| Formula | Symmetry | Method | Energy of formation [eV per atom] | lab value |
|---|---|---|---|---|
| Y5IrAu2 | Pbam | r2SCAN | -0.78 | - |
| Sc8RhSn2 | Immm | r2SCAN | -0.51 | - |
| Ca2CuZn2As3 | P63/mmc | r2SCAN | -0.86 | - |
| orthorhombic TaIBr₃ | Immm | r²SCAN+rVV10 | -0.92 | - |
| KNaRhF6 | P312 | r2SCAN | -2.40 | - |
| monoclinic Ho₅Tc₂O₁₂ | C2/m | r2SCAN | -3.23 | - |
| monoclinic LiAgF₄ | C2/c | r2SCAN | -1.89 | - |
| monoclinic BaCuCrTe₃ | P2₁/m | r²SCAN+rVV10 | -0.89 | - |
| hilgardite (Ca₂B₅O₉Cl·H₂O) | Cc | r2SCAN | -2.58 | - |
| monoclinic C₁₃H₂₃BN₂ | P2₁ | r²SCAN+rVV10 | -0.10 | - |
| Ba2PoO | P4/nmm | r²SCAN+rVV10 | -2.40 | - |
| hexagonal Zr₆CoP₂ | P6̄2m | r2SCAN | -0.84 | - |
| BaRhIrB2 | I-4m2 | r2SCAN | -0.60 | - |
| hexagonal ordered NbTe₀.₅Se₁.₅ | P6̄m2 | r²SCAN+rVV10 | -0.87 | - |
| rhombohedral Sc₂Cu₇ | R3̄m | r2SCAN | -0.17 | - |
| tetragonal Ba₂PtAuN | P4/mmm | r²SCAN+rVV10 | -0.78 | - |
| CsNpVI6 | P312 | r²SCAN+U | -1.28 | - |
| rhombohedral V₃W₃Sn₂ | R32 | r2SCAN | 0.04 | - |
| monoclinic C₉H₆CrO₃ | P2₁/m | r²SCAN+rVV10 | -0.28 | formation enthalpy -441.4 kJ/mol |
| orthorhombic Ti₅Ta₅Ge₆ | Amm2 | r2SCAN | -0.57 | - |
| tetragonal Ca₂Pd₄Ga₃Sn | P4̄m2 | r2SCAN | -0.74 | - |
| Ca2AgSb2 | C2/m | r²SCAN+rVV10 | -0.82 | - |
| tetragonal LaCuSi | P4/nmm | r2SCAN | -0.60 | - |
| triclinic C₂₂H₁₆N₂O₈ | P1̄ | r²SCAN+rVV10 | -0.34 | - |